Computed values

When La2FeCoO6 (R-3) is calculated with MS1, the highest spin moment of any atom is 3.979 μB.

We ran HSEsol on ScCoNiGe2(100) (I-4m2) (3.8 Å thick film) (remark: doubtful) and found that its highest spin moment of any atom is 1.828 μB.

We ran DFT-PBEsol on NdNi2Sb2(100) (P4/nmm) (4.4 Å thick film) (remark: doubtful: the result may have an error that comes from the set-up or the analysis) and found that its highest spin moment of any atom is 3.193 μB.

When CrSbS3 (Pnma) is calculated with GAM, the highest spin moment of any atom is 3.217 μB. When it is measured, the ordered moment is 2.37 μB (for Cr, neutron powder diffraction).

We ran DFT-r2SCAN on a substitutional In impurity at the Si site in SrCu2SiS4 (I-42m) (site fraction 1/4) and found that its highest spin moment of any atom is 0.066 μB.

When wolframite-type iron orthovanadate(001) (P2/c) (9.5 Å thick film) is calculated with DFT-r2SCAN (remark: not the ground state), the highest spin moment of any atom is 4.022 μB.

When a substitutional Rb impurity at the Sr site in SrH4N2 (Fddd) (site fraction 1/4) is calculated with rVV10, the highest spin moment of any atom is 0.106 μB.

When HfZrMoO6 (Cm) is calculated with r2SCAN+rVV10, the highest spin moment of any atom is 1.783 μB.

We ran PBEsol+U on a neutral Sr-on-Nb antisite defect in strontium iron niobate (Sr2FeNbO6) (P21/c) (40-atom simulation cell) (remark: not the ground state; doubtful) and found that its highest spin moment of any atom is 4.067 μB.

When Rb2MgMnF6 (Fm-3m) is calculated with r2SCAN+rVV10, the highest spin moment of any atom is 4.434 μB.

When MnVP2O8F2 (P-1) is calculated with LDA+U, the highest spin moment of any atom is 3.708 μB.

When a (100)-oriented film of Co3Si (~8 Å thick, outermost Co replaced by Fe) is calculated with DFT-r2SCAN (remark: doubtful: the cells may differ in a second way, such as a distortion that only some of them made, so their differences needn't come from the stated change), the highest spin moment of any atom is 2.923 μB.